{"formula": "MnCo2Ge", "sg": "Fm-3m", "case": "-1.5% biaxial strain in the (001) plane", "xc": "PBEsol+SOC", "calculated band gap [eV]": 0.00, "experiment": "unstrained MnCo2Ge (L21 Heusler, Fm-3m): band gap = 0 eV (metallic, no gap)"}
{"formula": "orthorhombic Cr₂Se₂ClI", "sg": "Pmm2", "case": "+1% biaxial strain in the (001) plane", "xc": "HSE12s", "calculated band gap [eV]": 1.13}
{"formula": "monoclinic C₂As₂F₁₂N₂Te₄", "sg": "P2₁/c", "case": "at 0.5 GPa", "xc": "r2SCAN0", "calculated band gap [eV]": 2.96}
{"formula": "triclinic In₄Au₅AgSb₄", "sg": "P-1", "case": "+1% biaxial strain in the (100) plane", "xc": "vdW-DF", "calculated band gap [eV]": 0.00}